{"formula": "Y₂Sc₃InN₆", "sg": "P2/m, no. 10", "xc": "PBEsol", "calculated widest gap in the density of states around EF [eV]": 0.474, "calculated E_LUMO − E_HOMO [eV]": 0.474}
{"formula": "RbPS₃", "sg": "Immm, no. 71", "case": "substitutional arsenic impurity at the phosphorus site (AsP), 1 of 8 replaced", "xc": "HSE06", "calculated widest gap in the density of states around EF [eV]": 2.655, "calculated E_LUMO − E_HOMO [eV]": 2.655}
{"formula": "silver carbonate", "sg": "P2₁/m, no. 11", "case": "substitutional gold impurity at the silver site (AuAg), 1 of 12 replaced", "xc": "r2SCAN", "calculated widest gap in the density of states around EF [eV]": 0.986, "calculated E_LUMO − E_HOMO [eV]": 0.986, "expt.": "undoped Ag2CO3 (monoclinic, P21/m): band gap 2.5 eV"}
{"formula": "In5Al3As8", "sg": "R3m", "case": "Sn substituting for Al (site 1 of 3), 1 in 9", "xc": "PBE0-1/3", "calculated widest gap in the density of states around EF [eV]": 0.663, "calculated E_LUMO − E_HOMO [eV]": 0.000}
{"formula": "Na₂GaI₃", "sg": "C2/m, no. 12", "case": "substitutional selenium impurity at the iodine site (SeI) (site 1 of 2), 1 of 15 replaced", "xc": "RS-DDH", "calculated widest gap in the density of states around EF [eV]": 2.322, "calculated E_LUMO − E_HOMO [eV]": 1.304, "total magnetic moment per cell [μB]": 1, "maximum atom-resolved spin moment [μB]": 0.177}
{"formula": "BaBi₂F₁₂", "sg": "P1̄, no. 2", "case": "neutral fluorine vacancy (VF) (site 5 of 6), 30 atoms per supercell", "xc": "PBEsol", "remark": "doubtful: a label or description may not fit the structure that was computed", "calculated widest gap in the density of states around EF [eV]": 3.305, "calculated E_LUMO − E_HOMO [eV]": 0.460}
{"formula": "In₂GaP₃", "sg": "R3, no. 146", "case": "neutral phosphorus on the gallium site (PGa) (site 2 of 2), 24 atoms per supercell", "xc": "r2SCAN", "calculated widest gap in the density of states around EF [eV]": 0.452, "calculated E_LUMO − E_HOMO [eV]": 0.452}
{"formula": "Ca₄LuB₃O₁₀", "sg": "Cm, no. 8", "xc": "DD-RSH-CAM", "calculated widest gap in the density of states around EF [eV]": 8.315, "calculated E_LUMO − E_HOMO [eV]": 8.315}
{"formula": "hafnium oxide", "sg": "Pca2₁, no. 29", "case": "substitutional yttrium impurity at the hafnium site (YHf), doped with 25% yttrium", "xc": "HSE06", "calculated widest gap in the density of states around EF [eV]": 4.877, "calculated E_LUMO − E_HOMO [eV]": 0.000, "total magnetic moment per cell [μB]": 1, "maximum atom-resolved spin moment [μB]": 0.329, "expt.": "undoped HfO2 (amorphous): band gap 5.7 eV (electron energy loss spectroscopy)"}
{"formula": "β-hafnium molybdate", "case": "substitutional selenium impurity at the oxygen site (SeO) (3-fold site), 1 of 32 replaced", "xc": "HISS", "calculated widest gap in the density of states around EF [eV]": 2.830, "calculated E_LUMO − E_HOMO [eV]": 2.830}
{"formula": "stannite-type Cu₂ZnGeTe₄", "xc": "HSE06", "remark": "doubtful", "calculated widest gap in the density of states around EF [eV]": 0.492, "calculated E_LUMO − E_HOMO [eV]": 0.492}
{"formula": "Cd₃Zn₅S₅Se₃", "sg": "Cm, no. 8", "xc": "r2SCAN+D3(BJ)-ATM", "calculated widest gap in the density of states around EF [eV]": 1.736, "calculated E_LUMO − E_HOMO [eV]": 1.736}
{"formula": "orthorhombic magnesium silicon nitride", "sg": "Pna2₁, no. 33", "case": "substitutional iridium impurity at the magnesium site (IrMg), 1 of 8 replaced", "xc": "HSE06", "calculated widest gap in the density of states around EF [eV]": 2.094, "calculated E_LUMO − E_HOMO [eV]": 2.094, "total magnetic moment per cell [μB]": 1, "maximum atom-resolved spin moment [μB]": 0.510, "expt.": "undoped MgSiN2 (wurtzite-type superstructure, orthorhombic, Pna21): band gap 5.6 eV (powder, X-ray absorption and emission spectroscopy)"}
{"formula": "In5GaP6", "sg": "Cm", "case": "neutral In vacancy (site 3 of 5), 36-atom cell", "xc": "HSE06", "calculated widest gap in the density of states around EF [eV]": 1.249, "calculated E_LUMO − E_HOMO [eV]": 0.000}
{"formula": "Al₇As₆Sb", "sg": "Cm, no. 8", "xc": "HSE06", "calculated widest gap in the density of states around EF [eV]": 1.688, "calculated E_LUMO − E_HOMO [eV]": 1.688}
{"formula": "In₃Ga₅Se₈", "sg": "P3m1, no. 156", "case": "substitutional tin impurity at the gallium site (SnGa) (site 4 of 5), 1 of 15 replaced", "xc": "HSE06+D3(BJ)", "remark": "doubtful", "calculated widest gap in the density of states around EF [eV]": 0.773, "total magnetic moment per cell [μB]": 1}
{"formula": "wurtzite-derived beryllium silicon nitride", "case": "substitutional palladium impurity at the silicon site (PdSi), 1 of 16 replaced", "xc": "r2SCAN0", "calculated widest gap in the density of states around EF [eV]": 3.575, "calculated E_LUMO − E_HOMO [eV]": 2.514, "total magnetic moment per cell [μB]": 2, "maximum atom-resolved spin moment [μB]": 0.659}
{"formula": "α-sodium metavanadate", "sg": "C2/c, no. 15", "case": "substitutional nitrogen impurity at the oxygen site (N_O) (2-fold site), 1 of 24 replaced", "xc": "HSE06", "calculated widest gap in the density of states around EF [eV]": 2.214, "calculated E_LUMO − E_HOMO [eV]": 2.214, "total magnetic moment per cell [μB]": 1, "maximum atom-resolved spin moment [μB]": 0.643, "expt.": "undoped NaVO3 (C2/c): band gap 3.1 eV (powder, 295 K, diffuse reflectance)"}
{"formula": "CZTS", "sg": "I4̄2m, no. 121", "case": "substitutional zirconium impurity at the zinc site (ZrZn), 1 of 4 replaced", "xc": "HSE06", "calculated widest gap in the density of states around EF [eV]": 0.376, "calculated E_LUMO − E_HOMO [eV]": 0.000}
{"formula": "silica", "sg": "R3̄, no. 148", "case": "substitutional gallium impurity at the silicon site (GaSi), 1 of 12 replaced", "xc": "HSE06", "calculated widest gap in the density of states around EF [eV]": 5.371, "calculated E_LUMO − E_HOMO [eV]": 1.696, "total magnetic moment per cell [μB]": 1, "maximum atom-resolved spin moment [μB]": 0.466, "expt.": "undoped SiO2 (α-quartz, P3121): band gap 8.9 eV"}
{"formula": "InAlPSb", "sg": "R3m, no. 160", "xc": "r2SCANh", "calculated widest gap in the density of states around EF [eV]": 0.365, "calculated E_LUMO − E_HOMO [eV]": 0.365}
{"formula": "Bi₂STeI₂", "case": "substitutional selenium impurity at the iodine site (SeI) (site 2 of 2) in a sheet, 1 of 12 replaced", "xc": "PBEsol", "calculated widest gap in the density of states around EF [eV]": 1.498, "calculated E_LUMO − E_HOMO [eV]": 0.000}
{"formula": "Ga5P3Se3", "sg": "Pm", "xc": "HSE06", "calculated widest gap in the density of states around EF [eV]": 1.583, "calculated E_LUMO − E_HOMO [eV]": 1.583}
{"formula": "KRhSe2", "sg": "R-3m", "case": "Ba substituting for K, 14.3% Ba", "xc": "r2SCAN", "calculated widest gap in the density of states around EF [eV]": 0.972, "calculated E_LUMO − E_HOMO [eV]": 0.000}
{"formula": "magnesium selenide", "sg": "Pmmn, no. 59", "case": "substitutional sulfur impurity at the selenium site (SSe) (site 2 of 2), doped with 2.78% sulfur", "xc": "TASK", "calculated widest gap in the density of states around EF [eV]": 5.026, "calculated E_LUMO − E_HOMO [eV]": 5.026, "expt.": "undoped MgSe (zincblende, F-43m): band gap 4.0 eV"}
{"formula": "BaSr₂Ti₃O₉", "sg": "P3̄m1, no. 164", "case": "substitutional zirconium impurity at the titanium site (ZrTi) (site 1 of 2), 1 of 6 replaced", "xc": "HSE06", "calculated widest gap in the density of states around EF [eV]": 3.398, "calculated E_LUMO − E_HOMO [eV]": 3.398}
{"formula": "B1 gallium nitride", "case": "substitutional bromine impurity at the nitrogen site (BrN), 1 of 27 replaced", "xc": "HSE06", "calculated widest gap in the density of states around EF [eV]": 1.284, "expt.": "undoped GaN (P63mc): band gap 3.39 eV (bulk)"}
{"formula": "stillwellite-type barium borophosphate", "case": "substitutional fluorine impurity at the oxygen site (FO) (next to 1 B and 1 P), 1 of 15 replaced", "xc": "mBJ", "remark": "doubtful", "calculated widest gap in the density of states around EF [eV]": 4.841}
{"formula": "Y₂OS₂", "sg": "P2₁/c, no. 14", "case": "substitutional tellurium impurity at the sulfur site (TeS) (5-fold site), 1 of 16 replaced", "xc": "DD-r2SCANH", "calculated widest gap in the density of states around EF [eV]": 3.697, "calculated E_LUMO − E_HOMO [eV]": 3.697}
{"formula": "chalcopyrite copper aluminum ditelluride", "xc": "DD-RSH-CAM", "calculated widest gap in the density of states around EF [eV]": 2.356, "calculated E_LUMO − E_HOMO [eV]": 2.356, "expt.": "band gap 2.06 eV"}
{"formula": "3C-silicon carbide", "case": "substitutional vanadium impurity at the silicon site, doped with 6.25% vanadium", "xc": "HSE06", "remark": "doubtful", "calculated widest gap in the density of states around EF [eV]": 1.096, "expt.": "undoped SiC (β, sphalerite, F-43m): band gap 2.3 eV (298 K)"}
{"formula": "MgZnSn3O8", "sg": "Cm", "case": "neutral Sn vacancy (site 1 of 2), 26-atom cell", "xc": "PBEsol", "remark": "doubtful", "calculated widest gap in the density of states around EF [eV]": 1.908}